Computed values

Task: estimate the r²SCAN result for WMn [Cmmm].
Answer: electronic density of states near the Fermi level (within about 0.2 eV) 0.764 states/eV per atom, avg. Fermi velocity vF 4.869 10⁵ m/s, electron spin polarization in an energy window around EF 13.41 % and largest local spin magnetic moment μ_spin 2.134 μB

Q: What does Stillinger-Weber (force field) give for monoclinic Cd3HgSe4 [Pm, no. 6]?
A: The atomic volume is 27.8 Å^3/atom.

Task: estimate the vdW-DF-cx result for Rh2O3(II)-type alumina.
Answer: calculated direct band gap 5.598 eV
When Al2O3 (R-3c) is measured, the band gap is 8.8 eV.

Q: What does MACE-MPA-0+D3(BJ) (machine-learned potential) give for brucite MgH2O2 [P-3m1] (+6.75% shear strain between [0001] and [1-100]) (remark: without LO-TO splitting)?
A: The top zone-centre optical mode is 3756 cm^-1.
Measurements on unstrained MgH2O2 (layered 1T brucite type, P-3m1) find a highest zone-centre phonon of 3650 cm⁻¹ (Raman spectroscopy).

Task: estimate the PBEsol+D3 result for hexagonal aluminum nitride [P63/mmc, no. 194].
Answer: bulk modulus 248 GPa
When AlN (P63mc) is measured, the bulk modulus is 205 GPa.

Q: What does GGA-PBE give for TiSnTe [P3m1]?
A: The electronic density of states near the Fermi level (within about 0.2 eV) is 0.617 states/eV per atom and the avg. Fermi velocity vF is 4.324 10⁵ m/s.

Task: estimate the revPBE+D3(BJ) result for orthorhombic CsAgCl2.
Answer: formation enthalpy -1.33 eV per atom

Task: estimate the HSE result for orthorhombic barium indate [Ima2, no. 46].
Answer: calculated E_gap 2.19 eV
Experiment gives Ba2In2O5 (Ima2) an optical gap of 2.94 eV (at an unstated temperature, by diffuse reflectance spectroscopy, on a polycrystal).

Q: What does HSE give for an ultrathin sheet of PtSeTe (remark: doubtful)?
A: The ionization potential is 6.04 eV.

Q: What does GGA-PBEsol give for fcc ruthenium?
A: The bulk modulus is 345 GPa.
In the lab, Ru (hexagonal, P63/mmc) shows a bulk modulus of 321 GPa.

Q: What does LDA give for CuPt-ordered Ga2SbAs [R3m]?
A: The electronic density of states near the Fermi level (within about 0.2 eV) is 0.039 states/eV per atom.

Q: What does GGA-PBE give for Fe2SiP [Pmc21] (spins ferromagnetic)?
A: The formation enthalpy is -0.50 eV per atom.

Q: What does GGA-PBEsol give for trigonal Al2PSb [P3m1, no. 156] (-1% uniaxial deformation along [11-20]) (remark: without LO-TO splitting)?
A: The top zone-centre optical mode is 412 cm^-1.

Q: What does GGA-PBE give for InGaAlAs3 [P3m1]?
A: The atomic volume is 25.6 Å^3/atom.

Task: estimate the Tersoff (force field) result for gallium arsenide (-1.6% (001) biaxial strain).
Answer: strain energy per atom 5.051 meV/atom and average in-plane stress (tensile positive) -2.291 GPa

Task: estimate the PET-MAD-S 1.6 (machine-learned potential) result for Ba3Mg2Zr3Sb10 [Amm2].
Answer: formation enthalpy -0.60 eV per atom

Q: What does PET-MAD-S 1.6 (machine-learned potential) give for monoclinic Sr4CuCoN4 [C2/m, no. 12] (-0.5% (001) biaxial strain)?
A: The atomic volume is 18.3 Å^3/atom.

Q: What does BLYP give for trigonal KPtS6I [P312, no. 149] (remark: doubtful: it includes the strain energy of another functional's geometry)?
A: The formation enthalpy is 0.11 eV per atom.

Q: What does HSEsol give for orthorhombic TiWAs2 [Imm2, no. 44]?
A: The calculated E_gap is 0.00 eV.

Task: estimate the GGA-PBEsol result for CoCuIn2 [P-6m2] (at 9 GPa).
Answer: net spin moment 0.14 μB/atom

Q: What does PW91 give for monoclinic Pb5SnS4Se2 [C2/m, no. 12] (remark: doubtful: it includes the strain energy of another functional's geometry)?
A: The formation enthalpy is -0.54 eV per atom.

Task: estimate the LDA result for Al3NPAs [P3m1].
Answer: bulk modulus 96 GPa

Q: What does PET-OMat-S (machine-learned potential) give for HfSnO4 [Cmmm] (+4.5% shear strain between [010] and [001])?
A: The lowest optical phonon frequency at Γ (imaginary shown as negative) is 69.06 cm^-1.

Task: estimate the MACE-MPA-0 (machine-learned potential) result for Ba2RuPbO6 [P4/mmm].
Answer: formation enthalpy -1.83 eV per atom